DFT results

Q: What does r²SCAN give for platinum nickel ruthenium silicide (PtNiRuSi6) (space group Imm2)?
A: The average DOS within approximately ±0.2 eV of the Fermi level is 0.232 states/eV per atom.

Task: estimate the TPSS result for tungsten molybdenum silicide (WMoSi4) (space group C2/m).
Answer: average DOS within approximately ±0.2 eV of the Fermi level 0.082 states/eV per atom

Task: estimate the PBE result for Fe2CoNi (space group P2/m).
Answer: average DOS within approximately ±0.2 eV of the Fermi level 0.936 states/eV per atom, average band velocity magnitude at EF 2.750 10⁵ m/s, DOS spin polarization near EF -60.30 % and largest local spin magnetic moment μ_spin 2.528 μ_B

Task: estimate the PBE result for Ba2CoMoO6 (space group Fm-3m).
Answer: average DOS within approximately ±0.2 eV of the Fermi level 0.469 states/eV per atom and DOS spin polarization near EF -99.93 %

Q: What does PBE give for Hf3Bi2S3 (space group P-62m)?
A: The average DOS within approximately ±0.2 eV of the Fermi level is 0.242 states/eV per atom.

In the lab, unstrained NiFe (alloy, Fm-3m) shows an ordered moment of 2.6 μB (for Fe, neutron diffuse scattering).
Task: estimate the TPSS result for L10 NiFe (space group P4/mmm) (uniaxial strain ∥ [100]: +1%).
Answer: average DOS within approximately ±0.2 eV of the Fermi level 0.609 states/eV per atom, average band velocity magnitude at EF 4.880 10⁵ m/s, DOS spin polarization near EF -39.96 % and largest local spin magnetic moment μ_spin 2.597 μ_B

Task: estimate the LDA result for Ti (space group P6/mmm).
Answer: average DOS within approximately ±0.2 eV of the Fermi level 0.990 states/eV per atom and average band velocity magnitude at EF 2.332 10⁵ m/s

Q: What does r²SCAN give for HfNbCN (space group P4/mmm) (ε_biax = +1.5% in the (001) plane)?
A: The average DOS within approximately ±0.2 eV of the Fermi level is 0.339 states/eV per atom and the average band velocity magnitude at EF is 8.343 10⁵ m/s.

Task: estimate the r²SCAN+D3(BJ) result for Cu3PBi (space group Pmm2).
Answer: average DOS within approximately ±0.2 eV of the Fermi level 0.357 states/eV per atom

Task: estimate the rSCAN result for hafnium phosphide (HfP) (space group P63/mmc).
Answer: average DOS within approximately ±0.2 eV of the Fermi level 0.489 states/eV per atom and average band velocity magnitude at EF 4.737 10⁵ m/s

Q: What does vdW-DF2 give for titanium molybdenum silicide (TiMoSi2) (space group Pmn21)?
A: The average DOS within approximately ±0.2 eV of the Fermi level is 0.497 states/eV per atom.

Task: estimate the rSCAN result for rubidium lanthanum iridium oxide (RbLaIrO4) (space group I4mm).
Answer: average DOS within approximately ±0.2 eV of the Fermi level 0.583 states/eV per atom

Task: estimate the LDA result for tin zinc selenide (SnZn2Se3) (space group Immm).
Answer: average DOS within approximately ±0.2 eV of the Fermi level 0.211 states/eV per atom

Task: estimate the SCAN result for chromium iron cobalt nitride (CrFeCo2N4) (space group Cm) (ε_biax = -1.5% in the (001) plane).
Answer: average DOS within approximately ±0.2 eV of the Fermi level 0.689 states/eV per atom

Q: What does PBEsol give for the Au-Cu-Sn compound Au3Cu3Sn2 (space group Amm2) (uniaxial strain ∥ [010]: -3%)?
A: The average DOS within approximately ±0.2 eV of the Fermi level is 0.265 states/eV per atom, the E_strained − E_unstrained is 2.575 meV atom⁻¹ and the applied uniaxial stress (σ > 0 for tension) is -1.717 GPa.

Task: estimate the RPBE+D3 result for In3Te2S (space group P-3m1) (ε_biax = +1.5% in the (0001) plane).
Answer: average DOS within approximately ±0.2 eV of the Fermi level 0.451 states/eV per atom

Q: What does PBE give for the Fe-Ni compound FeNi2 (space group Fd-3m)?
A: The average DOS within approximately ±0.2 eV of the Fermi level is 1.276 states/eV per atom, the DOS spin polarization near EF is -73.24 %, the largest local spin magnetic moment μ_spin is 3.030 μ_B and the relative energy E_rel (reference: Cmmm structure) is 176.1 meV atom⁻¹.

Q: What does PBEsol give for the Ti-V-Co compound TiVCo2 (space group Pmm2)?
A: The average DOS within approximately ±0.2 eV of the Fermi level is 1.249 states/eV per atom and the average band velocity magnitude at EF is 2.337 10⁵ m/s.

Q: What does rVV10 give for TaSi2C2Sn (space group P3m1)?
A: The average DOS within approximately ±0.2 eV of the Fermi level is 0.560 states/eV per atom.

Q: What does RPBE give for silver bismuth oxide (AgBiO3) (space group R-3) (remark: doubtful)?
A: The average DOS within approximately ±0.2 eV of the Fermi level is 0.220 states/eV per atom.

Q: What does r²SCAN give for WSiC2 (space group P3m1) (ε_biax = +2.4% in the (10-10) plane)?
A: The average DOS within approximately ±0.2 eV of the Fermi level is 0.358 states/eV per atom.

Q: What does vdW-DF-cx give for VNbSe4 (space group P-6m2) (+1.6% biaxial strain in the (0001) plane, other dimensions held)?
A: The average DOS within approximately ±0.2 eV of the Fermi level is 0.594 states/eV per atom, the DOS spin polarization near EF is -10.09 % and the largest local spin magnetic moment μ_spin is 0.921 μ_B.

Q: What does PBEsol give for hafnium niobium sulfide (HfNbS4) (space group P-4m2)?
A: The average DOS within approximately ±0.2 eV of the Fermi level is 0.747 states/eV per atom.

Q: What does PBEsol give for TaVN2 (space group P4/mmm) (at 2.5 GPa)?
A: The average DOS within approximately ±0.2 eV of the Fermi level is 0.721 states/eV per atom and the average band velocity magnitude at EF is 4.956 10⁵ m/s.

Task: estimate the PBEsol result for tantalum tungsten molybdenum carbide (TaWMo2C4) (space group P-6m2).
Answer: average DOS within approximately ±0.2 eV of the Fermi level 0.294 states/eV per atom

Q: What does r²SCAN+rVV10 give for lead gallium telluride (Pb2Ga2Te5) (space group Cm)?
A: The average DOS within approximately ±0.2 eV of the Fermi level is 0.117 states/eV per atom.

Task: estimate the PBE result for the Ag-Al compound AgAl7 (space group P-6m2).
Answer: average DOS within approximately ±0.2 eV of the Fermi level 0.392 states/eV per atom

Q: What does LDA give for CoAg (space group P-6m2)?
A: The average DOS within approximately ±0.2 eV of the Fermi level is 1.370 states/eV per atom, the average band velocity magnitude at EF is 2.681 10⁵ m/s, the DOS spin polarization near EF is -76.66 % and the largest local spin magnetic moment μ_spin is 1.752 μ_B.

Q: What does PBE give for a two-dimensional (2D) nanosheet of ZrPbPBr?
A: The average DOS within approximately ±0.2 eV of the Fermi level is 0.388 states/eV per atom.

Task: estimate the PBEsol result for NbVO4 (space group Cmmm) (+0.75% uniaxial strain along [001]) (remark: doubtful).
Answer: average DOS within approximately ±0.2 eV of the Fermi level 0.590 states/eV per atom and E_strained − E_unstrained 0.564 meV atom⁻¹

Task: estimate the PBE result for vanadium tungsten nitride (VWN2) (space group Pmm2) (10 GPa).
Answer: average DOS within approximately ±0.2 eV of the Fermi level 0.457 states/eV per atom and average band velocity magnitude at EF 4.147 10⁵ m/s

Task: estimate the r²SCAN result for the Ru-Co-Sn-Al compound RuCoSnAl (space group P4mm).
Answer: average DOS within approximately ±0.2 eV of the Fermi level 0.287 states/eV per atom, DOS spin polarization near EF 22.44 % and largest local spin magnetic moment μ_spin 0.849 μ_B